Computed values

crystal	symmetry	case	theory	result	lab value
rhombohedral WMo	#166	external pressure of 9 GPa	PBEsol	unit cell dimension a 2.936 Å; unit-cell edge length c 12.41 Å; ρ_calc 15.05 g/cm^3; average nearest-neighbor distance ⟨dNN⟩ 2.674 Å; shortest W–neighbor distance in the first coordination shell 2.674 Å; longest W bond length in the first coordination shell 2.936 Å	-
rhombohedral magnesium metagermanate	#155	-	PBE	unit cell dimension a 5.061 Å; unit-cell edge length c 13.51 Å; ρ_calc 4.817 g/cm^3; average nearest-neighbor distance ⟨dNN⟩ 1.953 Å; shortest Mg–neighbor distance in the first coordination shell 1.996 Å; longest Mg bond length in the first coordination shell 2.201 Å	MgGeO3 (ilmenite, R-3): density 4.97 g/cm³
FeRhPtAl	Pmmm	+2% uniaxial strain along [010]	PBEsol	unit cell dimension a 3.346 Å; b-axis lattice constant 4.075 Å; unit-cell edge length c 3.984 Å; ρ_calc 11.64 g/cm^3; average nearest-neighbor distance ⟨dNN⟩ 2.601 Å; shortest Pt–neighbor distance in the first coordination shell 2.601 Å	-
Ni3N	P6322	-	PBE	unit cell dimension a 4.608 Å; unit-cell edge length c 4.306 Å; ρ_calc 7.973 g/cm^3; average nearest-neighbor distance ⟨dNN⟩ 1.881 Å; shortest N–neighbor distance in the first coordination shell 1.881 Å; longest N bond length in the first coordination shell 1.881 Å	a = 4.63, c = 4.31 Å; Ni3N (hexagonal, P6322): density 7.66 g/cm³
orthorhombic SnPbZrTiO₆	#44	+1.2% equibiaxial strain in (001)	r2SCAN	unit cell dimension a 5.686 Å; b-axis lattice constant 5.746 Å; unit-cell edge length c 8.375 Å; ρ_calc 6.809 g/cm^3; average nearest-neighbor distance ⟨dNN⟩ 2.036 Å; shortest O–neighbor distance in the first coordination shell 1.793 Å	-
GeSb2Se2Te2	R3m	+1.6% biaxial strain in the (0001) plane	rev-vdW-DF2	unit cell dimension a 4.228 Å; unit-cell edge length c 39.18 Å; ρ_calc 5.991 g/cm^3; average nearest-neighbor distance ⟨dNN⟩ 2.894 Å; shortest Te–neighbor distance in the first coordination shell 2.837 Å; longest Te bond length in the first coordination shell 3.199 Å	-
MgZnO2	P-3m1	+1.2% uniaxial strain along [11-20]	r2SCAN	unit cell dimension a 2.997 Å; unit-cell edge length c 14.64 Å; ρ_calc 5.280 g/cm^3; average nearest-neighbor distance ⟨dNN⟩ 2.104 Å; shortest Mg–neighbor distance in the first coordination shell 2.090 Å; longest Mg bond length in the first coordination shell 2.125 Å	-
Al2AsSb	P3m1	-2% biaxial strain in the (0001) plane	PBEsol	unit cell dimension a 4.093 Å; unit-cell edge length c 6.958 Å; ρ_calc 4.123 g/cm^3; average nearest-neighbor distance ⟨dNN⟩ 2.502 Å; shortest Sb–neighbor distance in the first coordination shell 2.588 Å; longest Sb bond length in the first coordination shell 2.661 Å	-
orthorhombic Pd₃Ag₂CuSn₂	#25	-	PBEsol	unit cell dimension a 4.617 Å; b-axis lattice constant 5.714 Å; unit-cell edge length c 4.884 Å; ρ_calc 10.77 g/cm^3; average nearest-neighbor distance ⟨dNN⟩ 2.787 Å	-
monoclinic InScAl₂O₆	#14	+0.5% equibiaxial strain in (001)	PBE	unit cell dimension a 8.553 Å; b-axis lattice constant 5.162 Å; unit-cell edge length c 5.145 Å; ρ_calc 4.536 g/cm^3; average nearest-neighbor distance ⟨dNN⟩ 1.852 Å; shortest O–neighbor distance in the first coordination shell 1.780 Å	-
tetragonal Na₂Zn₂CSe	#99	+1.5% axial strain in the [110] direction	PBEsol	unit cell dimension a 3.857 Å; unit-cell edge length c 7.110 Å; ρ_calc 4.203 g/cm^3; average nearest-neighbor distance ⟨dNN⟩ 2.445 Å; shortest Se–neighbor distance in the first coordination shell 2.791 Å; longest Se bond length in the first coordination shell 2.861 Å	-
monoclinic W₂S₃Se	#8	+1% equibiaxial strain in (100)	PBE+D3(BJ)	unit cell dimension a 12.35 Å; b-axis lattice constant 3.219 Å; unit-cell edge length c 5.570 Å; ρ_calc 8.228 g/cm^3; average nearest-neighbor distance ⟨dNN⟩ 2.433 Å; shortest S–neighbor distance in the first coordination shell 2.409 Å	-
rhombohedral CdHgAsCl	#160	-	PBE	unit cell dimension a 4.547 Å; unit-cell edge length c 21.25 Å; ρ_calc 5.544 g/cm^3; average nearest-neighbor distance ⟨dNN⟩ 2.634 Å	-
orthorhombic Pt₂GeSi	#51	+1.5% equibiaxial strain in (001)	PBE	unit cell dimension a 5.047 Å; b-axis lattice constant 5.053 Å; unit-cell edge length c 5.000 Å; ρ_calc 12.78 g/cm^3; average nearest-neighbor distance ⟨dNN⟩ 2.481 Å; shortest Ge–neighbor distance in the first coordination shell 2.478 Å	-
rhombohedral CuGaSTe	#160	-	PBEsol	unit cell dimension a 3.969 Å; unit-cell edge length c 19.59 Å; ρ_calc 5.461 g/cm^3; average nearest-neighbor distance ⟨dNN⟩ 2.344 Å; longest S bond length in the first coordination shell 2.317 Å	-
monoclinic Cd₃Ga₂SnO₈	#8	-1.2% equibiaxial strain in (001)	LDA	unit cell dimension a 17.78 Å; b-axis lattice constant 3.276 Å; unit-cell edge length c 5.978 Å; ρ_calc 6.942 g/cm^3; average nearest-neighbor distance ⟨dNN⟩ 1.999 Å; shortest Cd–neighbor distance in the first coordination shell 2.107 Å	-
monoclinic Cr₃Se₄	#12	+2% axial strain in the [010] direction	PBE	unit cell dimension a 13.26 Å; b-axis lattice constant 3.747 Å; unit-cell edge length c 6.397 Å; ρ_calc 5.550 g/cm^3; average nearest-neighbor distance ⟨dNN⟩ 2.551 Å; shortest Se–neighbor distance in the first coordination shell 2.516 Å	Cr3Se4 (C2/m): b = 3.607 Å (diffraction, on the paper's own axes); unstrained Cr3Se4 (monoclinic, NiAs-related, C2/m): density 5.818 g/cm³ (X-ray density, X-ray diffraction)
monoclinic CoNiGeSi	#4	-2% equibiaxial strain in (001)	PBEsol	unit cell dimension a 4.415 Å; b-axis lattice constant 4.435 Å; unit-cell edge length c 4.628 Å; ρ_calc 8.004 g/cm^3; average nearest-neighbor distance ⟨dNN⟩ 2.312 Å; shortest Co–neighbor distance in the first coordination shell 2.281 Å	-
AlB2-type yttrium diboride	-	-	PBEsol	unit cell dimension a 3.272 Å; unit-cell edge length c 3.818 Å; ρ_calc 5.185 g/cm^3; average nearest-neighbor distance ⟨dNN⟩ 2.155 Å; shortest B–neighbor distance in the first coordination shell 1.889 Å; longest B bond length in the first coordination shell 1.889 Å	a = 3.29, c = 3.835 Å (diffraction), density 5.07 g/cm³ (AlB2 type, X-ray density)
InGaAsP	Cm	-	PBEsol	unit cell dimension a 13.56 Å; b-axis lattice constant 4.076 Å; unit-cell edge length c 7.060 Å; ρ_calc 5.019 g/cm^3; average nearest-neighbor distance ⟨dNN⟩ 2.439 Å; β (conventional cell) 100.0 °	-
orthorhombic LiYAgP₂	#47	-	PBEsol	unit cell dimension a 3.852 Å; b-axis lattice constant 3.905 Å; unit-cell edge length c 5.563 Å; ρ_calc 5.272 g/cm^3; average nearest-neighbor distance ⟨dNN⟩ 2.502 Å; shortest P–neighbor distance in the first coordination shell 2.215 Å	-
calcite-type ferric borate	-	FM	r2SCAN	unit cell dimension a 4.645 Å; unit-cell edge length c 14.48 Å; ρ_calc 4.221 g/cm^3; average nearest-neighbor distance ⟨dNN⟩ 1.510 Å	FeBO3 (calcite structure, R-3c): a = 4.626, c = 14.496 Å; FeBO3 (trigonal, R-3c): density 4.28 g/cm³ (298 K, X-ray density)
NaCl-type potassium iodide	-	-	r2SCAN	unit cell dimension a 7.095 Å; ρ_calc 3.087 g/cm^3; average nearest-neighbor distance ⟨dNN⟩ 3.547 Å; shortest K–neighbor distance in the first coordination shell 3.547 Å; longest K bond length in the first coordination shell 3.547 Å	a = 7.049 Å (diffraction), density 3.13 g/cm³ (theoretical density)
monoclinic Zn₆STe₅	#8	-	PBE	unit cell dimension a 15.89 Å; b-axis lattice constant 4.285 Å; unit-cell edge length c 10.20 Å; ρ_calc 5.277 g/cm^3; average nearest-neighbor distance ⟨dNN⟩ 2.569 Å; β (conventional cell) 105.8 °	-
monoclinic TaVMoO₈	#8	-	r2SCAN	unit cell dimension a 19.86 Å; b-axis lattice constant 3.735 Å; unit-cell edge length c 3.957 Å; ρ_calc 5.157 g/cm^3; average nearest-neighbor distance ⟨dNN⟩ 1.780 Å; β (conventional cell) 90.36 °	-
CuPt-ordered GaAlAs₂	-	-2.25% axial strain in the [0001] direction	LDA	unit cell dimension a 4.005 Å; unit-cell edge length c 19.07 Å; ρ_calc 4.636 g/cm^3; average nearest-neighbor distance ⟨dNN⟩ 2.415 Å; shortest Ga–neighbor distance in the first coordination shell 2.417 Å; longest Ga bond length in the first coordination shell 2.439 Å	-
orthorhombic TiCoIrAl	#47	+1% equibiaxial strain in (010)	PBE	unit cell dimension a 3.332 Å; b-axis lattice constant 3.998 Å; unit-cell edge length c 4.117 Å; ρ_calc 9.869 g/cm^3; average nearest-neighbor distance ⟨dNN⟩ 2.602 Å; shortest Al–neighbor distance in the first coordination shell 2.602 Å	-
AlBSb₂	-	isolated sheet	PBEsol	unit cell dimension a 3.979 Å; b-axis lattice constant 7.166 Å; average nearest-neighbor distance ⟨dNN⟩ 2.250 Å; separation of the outermost nuclei along the surface normal 0.000 Å	-
monoclinic ZrSnS₂Se₂	#5	+1.5% axial strain in the [010] direction	PBE	unit cell dimension a 8.597 Å; b-axis lattice constant 10.70 Å; unit-cell edge length c 6.035 Å; ρ_calc 3.611 g/cm^3; average nearest-neighbor distance ⟨dNN⟩ 2.467 Å; shortest Se–neighbor distance in the first coordination shell 2.554 Å	-
cubic EuCu	#221	-	PBE	unit cell dimension a 3.619 Å; ρ_calc 7.548 g/cm^3; average nearest-neighbor distance ⟨dNN⟩ 3.134 Å	-
Cs3Bi2	C2/c	+0.5% uniaxial strain along [100]	PBEsol	unit cell dimension a 9.962 Å; b-axis lattice constant 10.32 Å; unit-cell edge length c 10.01 Å; ρ_calc 5.457 g/cm^3; average nearest-neighbor distance ⟨dNN⟩ 3.501 Å; shortest Bi–neighbor distance in the first coordination shell 2.940 Å	Cs3Bi2 (C2/c): a = 10.078, b = 10.321, c = 10.145 Å (on the paper's own axes)
B4 zinc(II) oxide	-	+1% axial strain in the [1-100] direction	LDA	unit cell dimension a 3.207 Å; unit-cell edge length c 5.138 Å; ρ_calc 5.949 g/cm^3; average nearest-neighbor distance ⟨dNN⟩ 1.945 Å; shortest O–neighbor distance in the first coordination shell 1.945 Å; longest O bond length in the first coordination shell 1.952 Å	unstrained ZnO (P63mc): a = 3.252, c = 5.203 Å; unstrained ZnO (hexagonal, P63mc): density 5.66 g/cm³